Simulation summary

| Compound | Space group | System | Method | Calculated energy gap [eV] | experiment |
|---|---|---|---|---|---|
| Ru2Ni2LaBaGe4 | C222 | - | optB88-vdW | 0.0 | - |
| vacancy-ordered double perovskite PtCs2Cl6 | - | under 1 GPa | DFT-PBEsol | 1.8 | PtCs2Cl6 (Fm-3m) at ambient pressure: optical gap = 2.16 eV (powder) |